First-principles data

compound, space group, system, method, result, experiment
Ni4PdPt, "F-43m, cubic", -, r²SCAN, lattice constant a 6.621 Å; density 12.27 g/cm³; mean distance to the nearest neighbour 2.473 Å; mean distance from Ni to its 6 nearest neighbours 2.341 Å, -
Mg2ZnO3, P-6m2, +1% biaxial strain in the (0001) plane, r²SCAN, lattice constant a 3.510 Å; lattice constant c 12.61 Å; density 3.997 g/cm³; mean distance to the nearest neighbour 2.027 Å; shortest distance from Mg to its first shell of neighbours 2.027 Å; longest distance from Mg to its first shell of neighbours 2.111 Å, -
rhombohedral boron nitride, -, uniaxial strain ε = -1% along [11-20], r²SCAN+rVV10, lattice constant a 2.500 Å; lattice constant c 9.677 Å; density 2.375 g/cm³; mean distance to the nearest neighbour 1.436 Å; shortest distance from N to its first shell of neighbours 1.436 Å; longest distance from N to its first shell of neighbours 1.444 Å, "unstrained BN (rhombohedral, R3m): a = 2.504, c = 10.01 Å (hexagonal axes), density = 2.25 g/cm³"
CdO2S2Zn3, "C2, monoclinic", -, r²SCAN, lattice constant a 11.13 Å; lattice constant b 5.051 Å; lattice constant c 5.134 Å; density 5.146 g/cm³; mean distance to the nearest neighbour 2.095 Å; β of the conventional cell 115.2 °, -
ZnSiN2 (zinc silicon nitride), "P3m1, trigonal", at 6 GPa, r²SCAN, lattice constant a 3.013 Å; lattice constant c 5.175 Å; density 4.959 g/cm³; mean distance to the nearest neighbour 1.764 Å; shortest distance from Zn to its first shell of neighbours 1.928 Å; longest distance from Zn to its first shell of neighbours 2.063 Å, -
C49 titanium disilicide, -, uniaxial strain ε = +3% along [001], r²SCAN, lattice constant a 3.496 Å; lattice constant b 13.45 Å; lattice constant c 3.672 Å; density 4.004 g/cm³; mean distance to the nearest neighbour 2.515 Å; shortest distance from Si to its first shell of neighbours 2.402 Å, "TiSi2 (Cmcm): a = 3.55, b = 13.49, c = 3.55 Å (film, X-ray diffraction, on the paper's own axes); unstrained TiSi2 (C49, Cmcm): density = 3.9 g/cm³"
A-type lanthanum oxide, -, -, r²SCAN, lattice constant a 3.935 Å; lattice constant c 6.126 Å; density 6.585 g/cm³; mean distance to the nearest neighbour 2.438 Å, "a = 3.94, c = 6.13 Å (hexagonal), density = 6.51 g/cm³ (hexagonal, X-ray)"
Al6As5Sb, P3m1, -1.5% biaxial strain in the (0001) plane, r²SCAN, lattice constant a 4.011 Å; lattice constant c 20.13 Å; density 3.897 g/cm³; mean distance to the nearest neighbour 2.464 Å; shortest distance from Al to its first shell of neighbours 2.451 Å; longest distance from Al to its first shell of neighbours 2.653 Å, -
MnNiO2, Cmmm, at 8 GPa, GGA-PBEsol, lattice constant a 5.908 Å; lattice constant b 8.242 Å; lattice constant c 2.957 Å; density 6.718 g/cm³; change in volume -4.242 %, -
Al2In3P5, "Imm2, orthorhombic", -, r²SCAN, lattice constant a 4.047 Å; lattice constant b 20.24 Å; lattice constant c 5.733 Å; density 3.913 g/cm³; mean distance to the nearest neighbour 2.426 Å, -
AgCu2Ni, "P2/m, monoclinic", -, r²SCAN, lattice constant a 4.465 Å; lattice constant b 2.664 Å; lattice constant c 4.490 Å; density 9.633 g/cm³; mean distance to the nearest neighbour 2.600 Å; β of the conventional cell 108.6 °, -
Cd2HgSSe3Zn, "Pmm2, orthorhombic", under biaxial strain of -2.4% in the (001) plane, HSE06, lattice constant a 4.093 Å; lattice constant b 8.279 Å; lattice constant c 6.164 Å; density 6.040 g/cm³; mean distance to the nearest neighbour 2.514 Å; shortest distance from Hg to its first shell of neighbours 2.634 Å, -